Computed values

Sc4Mn intermetallic (space group I4/m, No. 87), spin-paired calculation by r²SCAN → volume per atom 21.3 Å^3/atom
ordered Sn0.5Si0.5O2 (space group P-421m, No. 113) by r2SCAN+rVV10 → volume per atom 9.8 Å^3/atom
SrTiNb2N5 (space group P21/m) by r²SCAN → volume per atom 13.7 Å^3/atom
strontium niobium oxide Sr2NbO4 (space group I4/mmm, No. 139) by r²SCAN → volume per atom 14.6 Å^3/atom
Nb7Al (space group Pm-3), no spin by r²SCAN → volume per atom 17.9 Å^3/atom
Cu2RhO2F (space group P2/m, No. 10) by r²SCAN → volume per atom 12.3 Å^3/atom
sodium zinc aluminum nitride NaZnAl2N3 (space group Pbca, No. 61) by r2SCAN+rVV10 → volume per atom 11.4 Å^3/atom
Mg2(SO4)S (space group P212121, No. 19) by r2SCAN+rVV10 → volume per atom 13.0 Å^3/atom
Rh3SbTe5 (space group P63/mmc, No. 194) by r2SCAN+rVV10 → volume per atom 26.8 Å^3/atom
Cs9MgAs8Cl7 (space group P-42m, No. 111) by r2SCAN+rVV10 → volume per atom 40.7 Å^3/atom
magnesium chromium arsenide MgCr2As2 (space group P42/nmc, No. 137) by r2SCAN+rVV10 → volume per atom 20.5 Å^3/atom
CaAl2F8 (space group C2/m) by r²SCAN → volume per atom 12.3 Å^3/atom
copper gallium oxide Cu3GaO6 (space group Pc, No. 7) by r²SCAN → volume per atom 9.5 Å^3/atom
ordered Ba1.5Sr0.5CuSe2 (space group P-1, No. 2) by r²SCAN → volume per atom 30.5 Å^3/atom
indium antimonate (space group P21212, No. 18), spin-paired calculation by r²SCAN → volume per atom 12.0 Å^3/atom
HoCoB5O10 (space group P21/c, No. 14) by r2SCAN+U → volume per atom 8.8 Å^3/atom; vs experimental value: volume 8.87 Å³/atom (diffraction)
zirconium tin oxide Zr2SnO6 (space group Pbcn, No. 60) by r2SCAN+rVV10 → volume per atom 12.1 Å^3/atom
cesium tetrahydroborate (space group F-43m, No. 216) by r²SCAN → volume per atom 16.5 Å^3/atom
barium magnesium oxide Ba2Mg3O5 (space group Immm, No. 71) by r²SCAN → volume per atom 14.7 Å^3/atom
GaGeF7 (space group P21/c) by r2SCAN+rVV10 → volume per atom 11.2 Å^3/atom
Ba2CuSe3 (space group Immm) by r²SCAN → volume per atom 30.3 Å^3/atom
Ge3WN6 (space group Cm, No. 8) by r²SCAN → volume per atom 10.8 Å^3/atom
magnesium cobalt selenide Mg2CoSe3 (space group P4/nmm, No. 129) by r2SCAN+rVV10 → volume per atom 20.0 Å^3/atom
TiAu6 (space group C2/m) by r²SCAN → volume per atom 17.1 Å^3/atom
lithium copper niobium sulfide LiCu2NbS4 (space group I-4, No. 82) by r²SCAN → volume per atom 19.4 Å^3/atom
TiGe2 (space group Cmcm), no spin by r²SCAN → volume per atom 16.1 Å^3/atom; vs experimental value: TiGe2 (Fddd): volume 15.97 Å³/atom (diffraction)
ScHf4CoPd14 intermetallic (space group P4/m, No. 83) by GGA-PBEsol → volume per atom 15.2 Å^3/atom
lanthanum oxide La3O4 (space group R-3m, No. 166) by r²SCAN → volume per atom 17.7 Å^3/atom
Li3Y2InF12 (space group C2/c) by r²SCAN → volume per atom 11.6 Å^3/atom
cobalt scandium zirconium oxide CoSc2ZrO6 (space group Ibca, No. 73) by r2SCAN+U → volume per atom 11.9 Å^3/atom
lanthanum tin oxide La2Sn2O5 (space group P21/m, No. 11) by r2SCAN+rVV10 → volume per atom 16.9 Å^3/atom
In4As2Se3 (space group P3m1) by r2SCAN+rVV10 → volume per atom 27.5 Å^3/atom